compound & space group & theory & result & experiment \\
\hline
NbZr$_2$Sc$_3$N$_6$ & C2/m & r2SCAN meta-GGA & quadrupole coupling size (Nb) 9.46 MHz; highest NQR line (Nb) 1.53 MHz & - \\
EuO$_2$ & C2/m & r2SCAN meta-GGA & mean electron effective mass 14.00 electron masses & - \\
PaLiCl$_6$ & C2/m & r2SCAN + spin-orbit coupling & r2SCAN gap with the coupling 2.63 eV & - \\
Nb$_3$CrBa$_4$O$_{12}$ & Im$\bar{3}$m & r2SCAN+U & interband ε2 (3 eV) 0.25; interband ε2 (5 eV) 4.9 & - \\
Ga$_2$Ag$_6$Mg & C2/m & r2SCAN meta-GGA & states at the Fermi level 0.27 per eV per atom & - \\
Lu$_2$Ge$_2$O$_7$ (lutetium digermanate) & P$\bar{1}$ & r2SCAN meta-GGA & volume 12.2 Å³ per atom & Lu2Ge2O7 (P41212): volume 12.43 Å³/atom (diffraction) \\
Mg4ScNb3N8 & R-3m & r2SCAN meta-GGA & reflectance (450 nm) 34 %; reflectance (550 nm) 22 %; reflectance (633 nm) 15 %; reflectance (650 nm) 13 % & - \\
Zr$_5$Sc$_5$Ge$_6$ & Amm2 & r2SCAN meta-GGA & states at the Fermi level per eV per atom of its element (Sc 3d) 0.57; states at the Fermi level per eV per atom of its element (Zr 4d) 0.53; states at the Fermi level per eV per atom of its element (Ge 4s) 0.003; states at the Fermi level per eV per atom of its element (Ge 4p) 0.050 & - \\
Sc5Mg2RuIr2 & P4/mbm & r2SCAN meta-GGA & volume 20.2 Å³ per atom & - \\
UHg2 & P6/mmm & r2SCAN meta-GGA & largest spin moment within a sphere 2.72 μB & - \\
C$_{13}$H$_8$ClNO$_3$ & P$\bar{1}$ & r2SCAN+rVV10 shifted to the HSE06 gap & refractive index at 589 nm (nearly perpendicular to the bc plane) 1.54; refractive index at 589 nm (at 40° from c) 2.07; refractive index at 589 nm (at 51° from c) 2.32 & - \\
Am$_4$CeN$_5$ & R$\bar{3}$m & r2SCAN meta-GGA & mean Bader basin volume (Ce) 16.9 Å³; mean Bader basin volume (Am) 18.4 Å³; mean Bader basin volume (N) 13.6 Å³ & - \\
In$_2$PbNaBr$_6$ & R3 & HSE06 hybrid DFT & computed least direct gap 0.78 eV & - \\
CoCrO$_4$·H$_2$O & C2/c & r2SCAN+U & energy above hull 0.0 meV/atom; density 3.29 g/cm³ & - \\
Zn$_5$Ag$_4$ & I4/mmm & r2SCAN meta-GGA & shear modulus 24.6 GPa; Young's modulus 68.5 GPa; Poisson ratio 0.39; density 9.07 g/cm³; hydrostatic bulk modulus 104 GPa; universal anisotropy index 7.4 & - \\
Ca(OH)I·4H$_2$O & P$\bar{1}$ & r2SCAN+rVV10 shifted to the HSE06 gap & refractive index at 589 nm (at 38° from b) 1.71; refractive index at 589 nm (at 53° from b) 1.72; refractive index at 589 nm (at 30° from c) 1.74 & - \\